Calculated properties

Compound, Space group, Case, Functional, Remark, Result, experiment
AlAuTe2, P-3m1, -, DFT (PBEsol), -, density of states within about 0.2 eV of the Fermi energy 0.358 states/eV per atom; Fermi-surface average of vF 6.933 10⁵ m/s, -
bismuth selenide, -, two-dimensional crystal, DFT (PBE), without LO-TO splitting, ω_max(Γ) 179 cm-1, -
GeSb2SeTe3, -, "two-dimensional crystal, +1% biaxial strain in its plane", DFT (PBEsol), -, mean distance to the closest neighbouring atom 2.892 Å; vertical distance between the top and bottom atoms 10.72 Å; d_min(Sb–first shell) 2.760 Å; maximum distance from Sb to its first-shell neighbors 3.132 Å, -
LaMn2O6Sc, P-3m1, -, MACE-MPA-0 (machine-learned potential), -, Hill shear modulus 57.00 GPa; Young's modulus (Voigt–Reuss–Hill average) 151.3 GPa; second-order elastic constant C11 200.5 GPa; second-order elastic constant C12 112.8 GPa; second-order elastic constant C13 117.8 GPa; second-order elastic constant C33 221.4 GPa, -
La2LuO6Y, P3m1, +0.5% uniaxial strain along [0001], DFT (PBE), -, avg. transverse strain εT -0.113 %, -
Co3Cu4Ni, C2, -, MACE-MPA-0 (machine-learned potential), -, E_f 0.1 eV per atom, -
HfO4W, Pc, +1% uniaxial strain along [001], DFT (PBE), -, cell volume per atom 11 Å3/atom, -
ordered SnS1.25Se0.75, -, "two-dimensional crystal, -0.5% uniaxial strain in its plane, at right angles to a shortest lattice vector", DFT (LDA), doubtful, conduction band minimum below the vacuum level 5.4 eV, -
CrNb2S6, -, sheet, DFT (PBE), doubtful, density of states within about 0.2 eV of the Fermi energy 0.275 states/eV per atom, -
BiO6Sr2Ta, P4/mmm, -, DFT (PBE), -, E_f -2.3 eV per atom, -
WMoSe4, -, "sheet, +0.75% uniaxial strain in its plane, at right angles to a shortest lattice vector", DFT (PBE), -, strain energy per atom 0.520 meV per atom; uniaxial membrane stress (negative in compression) 0.800 N/m, -
rhombohedral BaTiO3, R3m, +1.5% biaxial strain in the (0001) plane, GLLB-SC, doubtful: the result may have an error that comes from the set-up or the analysis, directional harmonic mean hole mass ⟨1/mh*⟩⁻¹ 1.594 m0, -
AlC4SiTa6, P-6m2, -, DFT (PBE), -, cell volume per atom 13 Å3/atom, -
w-boron nitride, -, "+3% uniaxial strain along [0001], other dimensions held", DFT (PBE), -, average electron effective mass 0.42 m0, -
Fe2O5Sr2, P4/mmm, -, DFT (PBE), -, ρ 5.297 g/cc; mean distance to the closest neighbouring atom 2.043 Å; unit-cell parameter a 5.555 Å; cell length c 3.727 Å; mean first-shell distance ⟨R⟩ for the Fe site 1.944 Å, -
CSi6Sn5, Cm, -1.2% uniaxial strain along [100], PET-OMat-S (machine-learned potential), -, cell volume per atom 22 Å3/atom, -
cobalt monoboride, Pnma, +0.8% biaxial strain in the (001) plane, DFT (LDA), -, strain energy per atom 1.642 meV per atom; average in-plane stress (tensile positive) 4.343 GPa, -
ordered GaSe0.75S0.25, P3m1, -, PBEsol+D3(BJ), -, E_f -0.6 eV per atom, -
ordered BaHfSe1.5Te1.5, P-6m2, at 2 GPa, DFT (PBE), -, cell volume per atom 31 Å3/atom, -
ordered Sn0.5Ge0.25Si0.25O2, Cmmm, -0.75% uniaxial strain along [010], DFT (PBEsol), doubtful: the differences between the cells may be largely numerical noise or rounding, directional harmonic mean hole mass ⟨1/mh*⟩⁻¹ 1.336 m0, -
ordered CsBr0.5I0.5, P4/mmm, -0.5% biaxial strain in the (001) plane, MACE-MPA-0 (machine-learned potential), -, cell volume per atom 46 Å3/atom, -
GaN3ScY, Cmmm, -, DFT (PBEsol), -, directional harmonic mean hole mass ⟨1/mh*⟩⁻¹ 0.355 m0, -
In, Im-3m, -, DFT (r2SCAN), -, computed bandgap energy 0.0 eV, "In (phase not stated): band gap = 0 eV (a metal, no gap)"
rutile tin dioxide, P42/mnm, -, GW (G0W0 from PBE), -, computed bandgap energy 2.5 eV, "band gap = 3.7 eV (rutile, 0 K)"
K6Se4Zn, P63mc, +1.5% biaxial strain in the (0001) plane, PBEsol+D3, -, computed lowest direct band-gap energy E_dir 1.579 eV, -
TiGe3O8, C2/m, on the lattice of SnGe3O8, optB86b-vdW+U, -, computed bandgap energy 1.8 eV, -
ordered PdGe0.5Si0.5, Pmn21, -, PET-OMat-S (machine-learned potential), -, E_f -0.5 eV per atom, -
scandium aluminate, R3c, +3% biaxial strain in the (0001) plane, DFT (PBEsol), -, cell volume per atom 10 Å3/atom, "unstrained ScAlO3 (Pnma): volume = 9.30 Å³/atom (293 K, diffraction)"
21R-silicon carbide, -, +1.5% uniaxial strain along [0001], PBE+D3(BJ), -, directional harmonic mean hole mass ⟨1/mh*⟩⁻¹ 0.725 m0, "unstrained SiC (α, hexagonal, P63mc): hole mass = 1 m_e"
NTe2TiZr, -, "two-dimensional crystal, +1.5% biaxial strain in its plane", DFT (PBEsol), -, computed bandgap energy 0.0 eV, -
CsKNO8Br, I-4m2, -, SevenNet-0 (machine-learned potential), -, second-order elastic constant C44 3.92 GPa, -
AlGa2P3, P3m1, -, GFN1-xTB (tight binding), -, cell volume per atom 22 Å3/atom, -